Calculations on Ba2TiReO6 (Fm-3m) with DFT-HSE06 yield a max. atomic moment of 1.36 μ_B, a μ0M of 0.00 T and a lowest energy among non-FM spin configurations, referenced to FM of -128 meV per magnetic atom.
In experiments on MnO2 (P42/mnm), the ordered moment is 2.34 μB (for Mn). With r2SCAN+rVV10, we obtain for MnO2 (I4/m) a max. atomic moment of 2.45 μ_B, a μ0M of 0.00 T and a lowest energy among non-FM spin configurations, referenced to FM of -45 meV per magnetic atom.
Calculations on Ba4Sr3Co2O10 (Immm) with DFT-r2SCAN yield a max. atomic moment of 2.64 μ_B, a μ0M of 0.00 T and a lowest energy among non-FM spin configurations, referenced to FM of -141 meV per magnetic atom.
Calculations on CrSeI (F-43m) with r2SCAN+rVV10 yield a max. atomic moment of 2.98 μ_B, a μ0M of 0.43 T and a lowest energy among non-FM spin configurations, referenced to FM of 3 meV per magnetic atom.
With DFT-r2SCAN, we obtain for CaMn2F6 (Immm) a max. atomic moment of 4.37 μ_B, a μ0M of 0.00 T and a lowest energy among non-FM spin configurations, referenced to FM of -11 meV per magnetic atom.
With r2SCAN+U, we obtain for Fe6O7F (Cm) a max. atomic moment of 3.97 μ_B, a μ0M of 0.68 T and a lowest energy among non-FM spin configurations, referenced to FM of -137 meV per magnetic atom.
In experiments on AgF2 (Pbca), the ordered moment is 0.7 μB (powder, for Ag, neutron diffraction). With DFT-r2SCAN, we obtain for AgF2 (P41212) a max. atomic moment of 0.51 μ_B, a μ0M of 0.00 T and a lowest energy among non-FM spin configurations, referenced to FM of -98.6 meV per magnetic atom.
Experimentally, NiTiO3 (trigonal, R-3) has an ordered moment of 2.2 μB (for Ni, 4.2 K). Experimentally, NiTiO3 (R-3) has a saturation moment per atom of 0.446 μB (in a saturating field, 1.5 K, pulsed-field magnetisation). Calculations on LiNbO3-type NiTiO3 with r2SCAN+rVV10 yield a max. atomic moment of 1.59 μ_B, a μ0M of 0.00 T and a lowest energy among non-FM spin configurations, referenced to FM of -14.2 meV per magnetic atom.
With r2SCAN+U, we obtain for Ruddlesden–Popper SrGd2Fe2O7 (P42/mnm) a max. atomic moment of 6.84 μ_B, a μ0M of 0.00 T and a lowest energy among non-FM spin configurations, referenced to FM of -137 meV per magnetic atom.
Calculations on Ba2LuOsO6 (Fm-3m) with DFT-PBE yield a max. atomic moment of 1.24 μ_B, a μ0M of 0.00 T and a lowest energy among non-FM spin configurations, referenced to FM of -108 meV per magnetic atom.
Experimentally, Gd2Ti2O7 (Fd-3m) has an ordered moment of 1.9 μB (pyrochlore, for Gd, 0.25 K, less ordered Gd sublattice (1/4 of sites), 4-k model, neutron diffraction). Calculations on pyrochlore Gd2Ti2O7 with r2SCAN+U yield a max. atomic moment of 6.82 μ_B, a μ0M of 0.00 T and a lowest energy among non-FM spin configurations, referenced to FM of -3 meV per magnetic atom.
Calculations on Ag2WTcO6 (P21/c) with r2SCAN+U yield a max. atomic moment of 1.50 μ_B, a μ0M of 0.00 T and a lowest energy among non-FM spin configurations, referenced to FM of -143 meV per magnetic atom.